DFT results

compound	symmetry	system	method	result	expt.
SrCd2SnSi	#107	-	BLYP	mean atomic volume 28.3 Å³/atom	-
AgInSn2	#123	-	SCAN+rVV10	DOS within ~0.2 eV of EF 0.393 states/eV per atom; ⟨vF⟩ 9.790 10⁵ m/s	-
CuNCO	#63	-	r2SCAN+D3(BJ)	theoretical lowest direct bandgap 2.190 eV	-
zinc-blende GaN	-	uniaxial strain ∥ [111]: -3%	WC	mean atomic volume 11.6 Å³/atom	unstrained GaN (P63mc): volume = 11.52 Å³/atom (diffraction)